Calculated properties

* minrecordite C₂CaO₆Zn: AM05 calculated band-gap energy 4.0 eV
* B₂Cd₂O₅ (P1̄, no. 2): GGA-PBE a-axis length 3.525 Å, lattice parameter b 6.466 Å, c-axis length 10.07 Å, ρ_calc 4.915 g/cm^3, mean nearest-neighbour distance 1.567 Å, smallest first-neighbour distance of cadmium 2.223 Å; vs observed: a = 3.449, b = 6.36, c = 9.95 Å (X-ray structure determination, on the paper's own axes)
* HAlO2 (Pmn21): PET-OMAD-S (machine-learned potential) polycrystalline shear modulus in the Voigt-Reuss-Hill approximation 151.9 GPa, Young's modulus E in the Hill approximation 352.7 GPa, ν (Hill average) 0.161, isotropic aggregate VP 10.29 km/s, isotropic aggregate VS 6.541 km/s, Debye characteristic temperature from elastic data 1119 K; vs observed: shear modulus = 145.2 GPa (single crystal, Brillouin scattering), longitudinal speed of sound = 10.04 km/s (single crystal, 295 K, Brillouin scattering), transverse speed of sound = 6.41 km/s (single crystal, 295 K, Brillouin scattering)
* Cu₃Ti₂V (P3m1, no. 156), at 6 gigapascals: r²SCAN density of states within about 0.2 eV of the Fermi energy 0.874 states/eV per atom